formula	space group	system	method	remark	result	experiment
ZnBF5	C2/c	-	PBEsol	-	theoretical largest gap near E_F 5.292 eV; theoretical HOMO-LUMO gap 5.292 eV	-
GeSe2	I-42d	platinum on the germanium site, 1/16 substitution	HSE06	-	theoretical largest gap near E_F 0.980 eV; theoretical HOMO-LUMO gap 0.980 eV; total spin moment m_s of the cell 2 μB; highest spin moment of any atom 0.520 μB	undoped GeSe2 (amorphous): optical gap 2.2 eV (optical absorption)
Ca3MgO4	Pmmm	-	HSE06	-	theoretical largest gap near E_F 5.626 eV; theoretical HOMO-LUMO gap 5.626 eV	-
ordered Mg0.5Cd0.5SiP2	I-4	germanium on the silicon site (site 1 of 2), 1/8 substitution	HSE12s	-	theoretical largest gap near E_F 2.045 eV; theoretical HOMO-LUMO gap 2.045 eV	-
ordered Sc0.375Ga0.125Al0.5N	Cm	neutral nitrogen monovacancy (site 2 of 8), 32-atom host supercell	DD-r²SCANH	doubtful: the run may have ended in a false, metastable or unconverged electronic or spin state	theoretical largest gap near E_F 1.417 eV; total spin moment m_s of the cell 0.000 μB; highest spin moment of any atom 0.000 μB	-
Al5InAs6	P-4m2	germanium on the aluminum site (site 2 of 3), 10% Ge substitution	HSE06	-	theoretical largest gap near E_F 1.097 eV; theoretical HOMO-LUMO gap 0.000 eV	-
ordered GaTe0.375Se0.625	Cm	-	LDA	-	theoretical largest gap near E_F 0.447 eV; theoretical HOMO-LUMO gap 0.447 eV	-
CaLa2RuO6	P21/c	-	HSE06	doubtful	theoretical largest gap near E_F 1.958 eV	-
CdBa2PoO6	Fm-3m	fluorine on the oxygen site, 1/24 substitution	HSE06	-	theoretical largest gap near E_F 1.400 eV; theoretical HOMO-LUMO gap 0.000 eV	-
Pb3O4	Pbam	Ta substituting for Pb (site 1 of 2), 1 in 12	HSE06	doubtful: the run may have ended in a false, metastable or unconverged electronic or spin state	theoretical largest gap near E_F 0.509 eV; theoretical HOMO-LUMO gap 0.000 eV; total spin moment m_s of the cell 0.000 μB; highest spin moment of any atom 0.000 μB	undoped Pb3O4 (red lead, P42/mbc): band gap 2.14 eV
ordered WS1.4Se0.6	-	nitrogen on the sulfur site (site 3 of 7) in a sheet, 1/14 substitution	HSE06	-	theoretical largest gap near E_F 1.364 eV; theoretical HOMO-LUMO gap 0.000 eV	-
baddeleyite-type TiO2	P21/c	-	BLYP	-	theoretical largest gap near E_F 2.322 eV; theoretical HOMO-LUMO gap 2.322 eV	TiO2 (TiO2(B)): band gap 3.0 eV (n-type)
Ag3NO3Se	R3c	Ge substituting for Se, 1 in 4	LDA	-	theoretical largest gap near E_F 0.471 eV; theoretical HOMO-LUMO gap 0.000 eV	-
NaCoNi2O6	C2/m	-	DD-RSH-CAM	-	theoretical largest gap near E_F 4.267 eV; theoretical HOMO-LUMO gap 4.267 eV	-
HfGeO4	I41/a	Ir substituting for Ge, 12.5% Ir	HSE06	-	theoretical largest gap near E_F 2.008 eV; theoretical HOMO-LUMO gap 2.008 eV; total spin moment m_s of the cell 1 μB; highest spin moment of any atom 0.544 μB	-
Cd3Mg3S2Se4	Cm	-	HSE06	-	theoretical largest gap near E_F 2.625 eV; theoretical HOMO-LUMO gap 2.625 eV	-
LaBrI2	-	sulfur on the bromine site in a sheet, 1/8 substitution	HISS	doubtful	theoretical largest gap near E_F 2.006 eV	-
KH3O2	P21/c	Cs substituting for K, 1 in 8	revM11	-	theoretical largest gap near E_F 11.30 eV; theoretical HOMO-LUMO gap 11.30 eV	-
Cd6Cs6SCl11Br6	C2/m	-	HSE06	-	theoretical largest gap near E_F 1.940 eV; theoretical HOMO-LUMO gap 1.940 eV; highest spin moment of any atom 0.716 μB	-
PbY7N8	Fmmm	small pair separation	HSE06	doubtful	theoretical largest gap near E_F 0.441 eV	-
Bi2SrO6	P-31m	magnesium on the bismuth site, 1/6 substitution	DD-PBE0	-	theoretical largest gap near E_F 2.801 eV; theoretical HOMO-LUMO gap 2.801 eV; total spin moment m_s of the cell 3 μB; highest spin moment of any atom 0.431 μB	undoped Bi2SrO6 (P-31m): optical gap 2.0 eV (diffuse reflectance)
double perovskite TiZnLa2O6	-	sulfur on the oxygen site (site 3 of 3), 1/24 substitution	r²SCAN50	-	theoretical largest gap near E_F 7.558 eV; theoretical HOMO-LUMO gap 7.558 eV	undoped TiZnLa2O6 (P21/c): band gap 3.9 eV (powder, diffuse reflectance)
ordered ZnS0.2Se0.4Te0.4	I-4m2	gold on the zinc site (next to 4 Te), 1/15 substitution	MGGAC	-	theoretical largest gap near E_F 1.846 eV; theoretical HOMO-LUMO gap 0.000 eV	-
BaSr2S3	P-3m1	neutral Ba-on-Sr antisite, 24-atom cell	evGW@r²SCAN	-	theoretical largest gap near E_F 4.032 eV; theoretical HOMO-LUMO gap 4.032 eV	-